Calculated properties

* CaSrBaF6 in Imm2: optB88-vdW ΔE_mix vs. Immm Ba2CaF6 and Immm Sr2CaF6 10.81 meV atom⁻¹
* AgAuMg2 in Fm-3m: DFT (PBEsol) (remark: without LO-TO splitting) highest-frequency Γ mode without LO–TO splitting 258 1/cm
* RbTaO3 in Pm-3m: DFT (PBEsol) (remark: without LO-TO splitting) highest-frequency Γ mode without LO–TO splitting 484 1/cm
* Al2Sc6CN in Fm-3m, +2.4% axial strain along [111] at fixed cross-section: WC calculated energy band gap 0.00 eV
* ScInO in R-3m: DFT (PBEsol) c-axis resistivity scaling figure of merit (ρ_0λ) 39.70 10⁻¹⁶ Ω m²
* Ta2NbRu in Fm-3m: DFT (PBEsol) cell volume per atom 16.3 A^3/atom
* TlPF6 in R-3m: DFT (r2SCAN) cell volume per atom 14.7 A^3/atom; vs measured: TlPF6 (Pa-3): volume = 15.64 Å³/atom (diffraction)
* CaB2SnO6 in R-3c: MACE-MPA-0 (machine-learned potential) cell volume per atom 11.5 A^3/atom; vs measured: CaB2SnO6 (R-3): volume = 10.96 Å³/atom (diffraction)
* AlSc2N in P63/mmc: r2SCAN+rVV10 DOS within ~0.2 eV of E_F 0.517 states/eV per atom
* MgPb3S3Se in R3m: mBJ electron effective mass m* 0.34 m₀
* Ga2SbS4 in I4/m: SCAN (remark: doubtful: it includes the strain energy of another functional's geometry) formation enthalpy -0.48 eV atom⁻¹
* In2Al2N3P in Cm: DFT (r2SCAN) (remark: doubtful: the gap is so narrow that the bands may be crossed or inverted) calculated energy band gap 0.10 eV
* VCdMgO4 in Cm: DFT (LDA) cell volume per atom 11.9 A^3/atom
* AlTa2C MAX phase in P63/mmc, (10-10)-plane biaxial strain: -1.2%: DFT (r2SCAN) (remark: without LO-TO splitting) highest-frequency Γ mode without LO–TO splitting 686 1/cm
* ordered Ba0.5Sr0.5SnN2 in I-4: DFT (r2SCAN) cell volume per atom 17.8 A^3/atom
* InCsBr3 in Imm2, (001)-plane biaxial strain: -1.5%: SG4 calculated energy band gap 2.65 eV